PBE predicts that Cu3Al (Pmmn) has a density of electronic states g(E) within roughly 0.2 eV on either side of the Fermi level of 0.326 states/eV per atom.
PET-OMat-S (machine-learned potential) predicts that ordered Ta0.4Nb0.6P (P-6m2, no. 187) has a modulus of rigidity (Hill average) of 119.3 GPa, a Young's modulus (Voigt–Reuss–Hill average) of 296.1 GPa, a C11 of 273.9 GPa, a C12 of 120.9 GPa, a C13 of 131.4 GPa and a C33 of 443.2 GPa.
LDA predicts that Sn2GeSi3N8 (Pm, no. 6) (remark: doubtful: it includes the strain energy of another functional's geometry) has a ΔH_f of -0.72 eV/atom.
MACE-MPA-0 (machine-learned potential) predicts that cubic GeTe has a polycrystalline longitudinal elastic wave velocity v_l of 3.876 km s⁻¹, a polycrystalline shear wave velocity of 2.294 km s⁻¹ and a Debye temperature (elastic) of 251.8 K. Experimentally, GeTe (R3m) has a longitudinal speed of sound of 3437 m/s, or 3.437 km/s, a transverse speed of sound of 1.74 km/s (polycrystal, 300 K, resonant ultrasound) and a Debye temperature of 166 K (calorimetric, low-temperature limit).
PBE+D3(BJ) gives 1T-TiTe2 a V/N of 25.1 Å³ per atom. In the lab, it shows a volume of 26.76 Å³/atom (diffraction).
HSE06@PBE gives RbAuSe (Cmcm) (+3% biaxial strain in the (001) plane) a computed energy gap of 2.57 eV.
PBEsol gives ordered CdS0.5Se0.5 (R-3m, no. 166) a ΔH_f of -0.49 eV/atom.
PBEsol predicts that NbMoN2 (Cm, no. 8) ((001) biaxial strain, ε = +2%) has a unit cell dimension a of 12.69 Å, a lattice parameter b of 2.936 Å, a unit-cell edge length c of 7.517 Å, a volumetric mass density of 8.616 g/cm³, an avg. NN distance r_NN of 2.181 Å and a shortest center-to-vertex distance in the Nb coordination polyhedron of 2.171 Å.
PBEsol gives ordered Ba0.5Sr0.5Ga2 (Pmmm, no. 47) a density of electronic states g(E) within roughly 0.2 eV on either side of the Fermi level of 0.487 states/eV per atom.
PBEsol predicts that CdCrO2 (P2_1/m, no. 11) has a density of electronic states g(E) within roughly 0.2 eV on either side of the Fermi level of 0.359 states/eV per atom, a spin polarization around the Fermi energy of 60.63 % and a max. atomic spin moment m_s of 2.970 Bohr magnetons.
PBE predicts that a nanosheet of GaTe (using the GaSe cell parameters) has a computed smallest valence-to-conduction band gap at the same k-point of 2.160 eV.
SevenNet-0 (machine-learned potential) predicts that Li6NBr3 (Fm-3m, no. 225) (under 16 GPa pressure) (remark: without LO-TO splitting) has a top zone-centre optical mode of 858 cm⁻¹.
PBE predicts that W2Co2CuAl3 (Pmmm, no. 47) (under 8 GPa pressure) has a first-shell W bond distance (max.) of 2.708 Å and a volumetric strain of -3.864 %.
PBEsol gives a sheet of SnHgBi4Te8 a computed smallest valence-to-conduction band gap at the same k-point of 0.262 eV.
PBE predicts that NbSi4C5 (R3m, no. 160) has a ΔH_f of -0.10 eV/atom.
LDA gives CuO (P4_2/mmc, no. 131) a ΔH_f of -0.80 eV/atom. In experiments on CuO (C2/c), the formation enthalpy is -162 kJ/mol (single crystal, 298.15 K).